Calculated properties

| formula | space group | case | functional | remark | CBM depth below vacuum [eV] | observed |
|---|---|---|---|---|---|---|
| trigonal Ga₂SrH₂ (112̄0) | P3̄m1 | 4.4 Å film | MS2 | - | 3.12 | - |
| Ge2Si3 | C2/m | (001) surface, 16.0 Å film, hydrogen-capped | PBE | - | 3.78 | - |
| tetragonal ZrOS (100) | P4/nmm | 10.7 Å film | revPBE | - | 4.05 | - |
| SrMgF4 | Cmc21 | (010) surface, 22.1 Å film | LDA | - | 1.89 | - |
| MgCdZn2O4 | Cm | (010) surface, 8.3 Å film | PBE+D3(BJ) | - | 4.22 | - |
| trigonal AlInSbAs (112̄0) | P3m1 | 10.9 Å film | PBEsol0 | - | 3.73 | - |
| monoclinic SnGeBi₄Se₈ | Cm | 2D form, 1 layer | HSE06 | doubtful | 5.65 | - |
| PAsO₄ | - | F on the O site (site 1 of 3) in a sheet, 1 in 16 | revPBE+D3(BJ) | doubtful | 4.18 | - |
| InAlN2 | Pmc21 | (010) surface, 17.4 Å film | LDA | - | 4.55 | - |
| rhombohedral Ga₂PBi (112̄0) | R3m | 8.4 Å film | PBEsol | - | 3.89 | - |
| rhombohedral Al₄GaAs₃Sb₂ (112̄0) | R3m | 6.2 Å film | r2SCAN | - | 4.90 | - |
| monoclinic TiZrO₄ (001) | P2/c | 12.7 Å film | PBEsol | - | 3.90 | - |
| LaTaO4 | Cmc21 | (010) surface, 7.3 Å film | PBEsol | - | 3.25 | - |
| orthorhombic Sn₂SSe (100) | Pmn2₁ | 8.2 Å film | RPBE | - | 3.93 | - |
| SnSiGe2 | Fmm2 | (010) surface, 4.9 Å film, hydrogen-capped | PBE+D3 | - | 3.66 | - |
| orthorhombic WSSe | Imm2 | 2D form, 2 layers | r2SCAN+rVV10 | - | 3.88 | - |
| monoclinic ScYN₂ (010) | C2/m | 8.3 Å film | PBEsol | - | 2.69 | - |
| monoclinic W₂Se₃S | Cm | 2D form, 1 layer | LDA | doubtful | 3.63 | - |
| rhombohedral WS₂ | - | 2D form, 3 layers | optB88-vdW | doubtful | 4.12 | - |
| orthorhombic Al₃P₂As (100) | Imm2 | 3.9 Å film | HSE06 | - | 3.43 | - |
| rhombohedral B₂NP (112̄0) | R3m | 8.7 Å film | HSE06 | - | 4.17 | - |
| orthorhombic Al₄BSb₅ (100) | Imm2 | 4.2 Å film | PBE | - | 3.81 | - |
| NbSeSBr2 | P-1 | sheet, 2 layers | HSE06@PBE | - | 3.35 | - |
| rhombohedral ZnGeAs₂ (112̄0) | R3m | 4.0 Å film | PBEsol | - | 4.38 | ZnGeAs2 (chalcopyrite, I-42d): electron affinity 4.2 eV |
| monoclinic Cu₃In₂ScO₆ (010) | C2/m | 9.8 Å film | PW91 | - | 3.68 | - |
| wurtzite AlN (101̄0) | - | 8.1 Å film | HSE06@PBE | - | 2.81 | AlN (P63mc): electron affinity 1.9 eV |
| CuPt-type GaInAs₂ (112̄0) | - | 6.2 Å film | PBEsol | - | 4.71 | - |
| wurtzite CdTe | P63mc | (11-20) surface, 11.5 Å film | r2SCAN | - | 3.70 | CdTe (F-43m): electron affinity 4.28 eV |
| orthorhombic AlGaN₂ (100) | Pmn2₁ | 7.9 Å film | PBEsol | - | 3.57 | - |
| GaTe | - | 2D form, under +2.4% of biaxial strain in its plane | LDA | - | 4.27 | - |
| InGaSe2 | P63mc | sheet, 2 layers | r2SCAN+D3(BJ) | doubtful | 4.64 | - |
| Cd4S3Te | R-3m | (11-20) surface, 7.8 Å film | PBEsol | - | 4.81 | - |